## CuPN2 (I-42d)
HSEsol results
calculated Eg (direct): 3.65 eV
calculated density: 5.42 g cm⁻³

## Cs7KPdP (Pm)
r²SCAN results
calculated density: 2.14 g cm⁻³
energy above the convex hull of competing phases: 3 meV atom⁻¹
atomisation energy per atom: 1.48 eV/atom
electronic density of states at the Fermi level N(EF): 0.89 per eV per atom

## As2S3 (C2)
r²SCAN+D4 results
formation energy per atom: -0.2 eV/atom
observed: As2S3 (P21/c): formation enthalpy = -91.61 kJ/mol, or -0.1899 eV/atom (298 K, fluorine bomb calorimetry)

## BaVO3 (P63/mmc)
r²SCAN results
total magnetic moment per atom: 0.2 μB/atom

## Zr2Cu3Be (P63/mmc)
r²SCAN results
remark: the magnetic order is undecided
total magnetic moment per atom: 0.2 μB/atom

## NaAuCO3 (P4/mcc)
r²SCAN results
cell volume per atom: 20 A^3/atom

## Mg3VO4 (R-3m)
r²SCAN results
cell volume per atom: 9 A^3/atom

## sodium ferrate(V) (C2/c)
r²SCAN+U results
maximum atomic magnetic moment μ_max: 2.69 μ_B
magnetisation μ0M: 0.00 T
E(lowest non-FM order) − E(FM): -22 meV per magnetic atom

## LiPO2F2 (P-421m)
r²SCAN results
calculated density: 2.26 g cm⁻³
energy above the convex hull of competing phases: 2 meV atom⁻¹
atomisation energy per atom: 4.73 eV/atom

## CsBiHf2O6 (Pmc21), compare: mixture
PBE results
PBE-optimized volume: 15.40 A^3/atom
GGA-PBE formation energy E_form: -2.567 eV/atom

## TlAgCdSe2 (P2/m)
r²SCAN+rVV10 results
formation energy per atom: -0.4 eV/atom

## K8Na2S5 (I4/m)
r²SCAN results
total magnetic moment per atom: 0.0 μB/atom